With MACE-MPA-0 (machine-learned potential), we obtain for orthorhombic Ge2HfO16Si2Sn3 (space group Pmm2) an average volume per atom of 11 Å^3/atom.

With PBE+D3(BJ), we obtain for trigonal SSe2Ta2Te (space group P3m1) an average volume per atom of 21 Å^3/atom.

Calculations on rock salt ClCs (space group Fm-3m) with PBE+D3+SOC yield an average volume per atom of 45 Å^3/atom. As measured, ClCs (Fm-3m) has a volume of 43.24 Å³/atom (diffraction).

Calculations on monoclinic hafnium titanium silicide (HfTiSi2) (space group P2_1/m) with SevenNet-0 (machine-learned potential) yield an average volume per atom of 16 Å^3/atom.

With PBE+D3(BJ), we obtain for monoclinic BiO4PS4Ta2 (space group Cm) an average volume per atom of 19 Å^3/atom.

With SevenNet-0 (machine-learned potential), we obtain for orthorhombic HfO3Sr (space group Pnma) an average volume per atom of 14 Å^3/atom.

With PBEsol, we obtain for orthorhombic intermetallic YTaMo2W2 (space group Imm2) an average volume per atom of 18 Å^3/atom.

With GFN1-xTB (tight binding), we obtain for monoclinic Al2As3Ga4P3 (space group Cm) an average volume per atom of 23 Å^3/atom.

Calculations on ThPd2H2 (space group P6/mmm) with PBEsol yield an average volume per atom of 13 Å^3/atom.

Calculations on rhombohedral iron nickel oxide (Fe3Ni3O8) (space group R-3m) with PBEsol (remark: doubtful) yield an average volume per atom of 9 Å^3/atom.

Calculations on WC-type MoN with PBE yield an average volume per atom of 10 Å^3/atom. In the lab, MoN (P63mc) shows a volume of 10.01 Å³/atom (diffraction).

With PET-OMat-S (machine-learned potential), we obtain for orthorhombic BaCoMnO5Sr (space group Pmmm) an average volume per atom of 14 Å^3/atom.